Computed values

Task: estimate the DFT (r2SCAN) result for Ti2Nb5 (I4/mmm).
Answer: cell volume per atom 17.9 Å³/atom

Q: What does DFT (r2SCAN) give for the (011) surface of AlTi2O5 (Cmcm)?
A: The surface energy γ is 1.03 J/m².

Q: What does Meep, on r²SCAN with the gap of HSE06 give for tetragonal CuMgAs (P4/nmm, no. 129)?
A: The extinction ratio of the wire grid at 193 nm is 20.3 dB and the wire-grid transmission for the passed polarisation at 193 nm is 35 %.

Q: What does hybrid DFT (HSE06) give for tetragonal gadolinium molybdate?
A: The computed smallest direct gap is 5.10 eV and the computed E_g (with SOC) is 5.08 eV.

Q: What does DFT (r2SCAN) give for Ag2HgSI2 (Cmc21)?
A: The B_0 is 26 GPa.

Q: What does r²SCAN+D4 give for rhombohedral AlGeTe3 (R-3, no. 148) (temperature: 300)?
A: The lattice thermal conductivity along the most conductive direction at 300 K (BTE, r2SCAN) is 5.24 W m⁻¹ K⁻¹, the direction-averaged phonon thermal conductivity of the isotopically pure crystal at 300 K from the Boltzmann transport equation with r2SCAN is 3.92 W m⁻¹ K⁻¹, the proportion of heat-carrying phonon scattering due to four-phonon interactions in an r2SCAN BTE calculation at 300 K is 5.1 %, the phonon MFP at 50% of cumulative κ_L at 300 K from the Boltzmann transport equation with r2SCAN is 46.6 nm, the κ_L along a at 300 K (BTE, r2SCAN) is 5.24 W m⁻¹ K⁻¹ and the κ_lat,b (300 K, BTE, r2SCAN) is 5.24 W m⁻¹ K⁻¹.

Q: What does r²SCAN+DMFT at 600 K with a fixed double counting, paramagnetic, with an assumed rate for phonons give for Fe2MnGa (P4/mmm)?
A: The DMFT-calculated specific electrical resistance at 600 K is 127 uOhm cm and the thermopower at 600 K from DMFT is -2.4 μV/K.

Task: estimate the r²SCAN+rVV10 result for the (1 1 1) surface plane of orthorhombic WNa5O4N (Cmc2_1, no. 36) (remark: may be polar).
Answer: surface energy γ 0.88 J/m²

Task: estimate the DFT (r2SCAN) result for the (1 0 5) surface plane of tetragonal Co2CaP2 (I4/mmm, no. 139).
Answer: work function Φ 3.19 eV

Q: What does DFT (r2SCAN) give for monoclinic MoSr3N4 (C2/c, no. 15)?
A: The ΔE_f is -1.12 eV per atom.

Q: What does SCAN give for zinc telluride?
A: The cell volume per atom is 28.2 Å³/atom.
As measured, it has a volume of 28.08 Å³/atom (diffraction).

Q: What does DFT (PBEsol) give for orthorhombic Cd2MgSe3 (Imm2, no. 44) (carriers: holes, per-atom: 0.1)?
A: The T_c at a hole doping level of 0.1 per atom is 0.0 K, the superconducting transition temperature from anisotropic theory with 0.1 holes per atom is 0.0 K, the e-ph coupling parameter with 0.1 electrons removed per atom is 0.28 and the logarithmically averaged phonon frequency ω_ln for hole doping of 0.1 per atom is 6.8 meV.